Calculated properties

ordered MgNi2As0.5P1.5 (space group Amm2, no. 38) by r2SCAN+rVV10+SOC -> cell volume per atom 14 A^3/atom
GeSi5C5Sn (space group P3m1, no. 156), (0001) plane strained biaxially by +0.8% by PBEsol -> cell volume per atom 13 A^3/atom
ordered Ba0.5Sr0.5PtAs (space group P-3m1, no. 164) by MACE-MPA-0 (machine-learned potential) -> cell volume per atom 25 A^3/atom
Cd2SnO4 (space group Pbam, no. 55), uniaxial strain ε = +2.25% along [001] by PET-MAD-S 1.6+D3(BJ) (machine-learned potential) -> cell volume per atom 13 A^3/atom; vs expt.: unstrained Cd2SnO4 (Pbam): volume 12.51 Å³/atom (diffraction)
Pb3GeSe4 (space group R-3m, no. 166) by GFN1-xTB (tight binding) -> cell volume per atom 24 A^3/atom
K2HgSnSe4 (space group I-42m, no. 121) by WC -> cell volume per atom 28 A^3/atom; vs expt.: volume 28.27 Å³/atom (diffraction)
ordered Zn0.75Cd0.25Te (space group Amm2, no. 38) by HSE06 -> cell volume per atom 32 A^3/atom
Pt4Pd (space group R-3m, no. 166) by r²SCAN -> cell volume per atom 15 A^3/atom
Tl2VF6 (space group Fm-3m, no. 225), uniaxial strain ε = +0.8% along [111] by PBEsol -> cell volume per atom 17 A^3/atom
Ca10CuAg (space group I4/mmm, no. 139), (110) plane strained biaxially by -2.4% by HISS -> cell volume per atom 37 A^3/atom
TeSe2 (space group R-3m, no. 166), uniaxial strain ε = +1% along [1-100] by HSE06+D3 -> cell volume per atom 28 A^3/atom
CaSn2Pb2S5 (space group Imm2, no. 44) by HSE06 -> cell volume per atom 25 A^3/atom
YRhGe3 (space group I4mm, no. 107) by OFR2 -> cell volume per atom 19 A^3/atom
BaCaIrAgN (space group Imma, no. 74), (001) plane strained biaxially by -0.5% by PET-OMat-S (machine-learned potential) -> cell volume per atom 23 A^3/atom
Ag2ZnIn2Se4S (space group Cm, no. 8) by PBEsol -> cell volume per atom 25 A^3/atom
KScSeTe (space group R3m) by LDA -> cell volume per atom 27 A^3/atom
RbKAlF5 (space group Pmmm) by TM -> cell volume per atom 17 A^3/atom
Hf2NbSi (space group P4/mmm, no. 123) by r²SCAN -> cell volume per atom 18 A^3/atom
TaW3 (space group P4/nmm, no. 129) by r²SCAN -> cell volume per atom 16 A^3/atom
Ni3ZnC (space group Pm-3m, no. 221) by CHGNet 0.3.0 (machine-learned potential) -> cell volume per atom 11 A^3/atom
BaSrLaNbO6 (space group Cm) by r2SCAN+D3(BJ)-ATM -> cell volume per atom 16 A^3/atom
LiLaCoCu (space group C2, no. 5) by vdW-DF3-opt2 -> cell volume per atom 19 A^3/atom
Cd6TeS5 (space group Cm) by PBEsol+D3 -> cell volume per atom 24 A^3/atom
MgScIrPb (space group F-43m) by WC -> cell volume per atom 18 A^3/atom
MgBePb2P4 (space group I-4) by MS1 -> cell volume per atom 24 A^3/atom
KRbS (space group P42/mmc, no. 131) by PBEsol+D3 -> cell volume per atom 34 A^3/atom
MgAg2SnTe4 (space group P-42m, no. 111) by r2SCAN0 -> cell volume per atom 33 A^3/atom
ordered Sn0.5Ge0.5S2 (space group P21, no. 4) by r2SCAN+SOC -> cell volume per atom 27 A^3/atom
TlNbO3 (space group R3m, no. 160) by PBEsol -> cell volume per atom 14 A^3/atom
AuGeAs2 (space group C2/m, no. 12), (100) plane strained biaxially by +1% by HSE06 -> cell volume per atom 21 A^3/atom
ordered AgAlSe1.5S0.5 (space group C2, no. 5) by LDA -> cell volume per atom 22 A^3/atom
MoCu2Ni (space group P4/mmm, no. 123) by LDA -> cell volume per atom 12 A^3/atom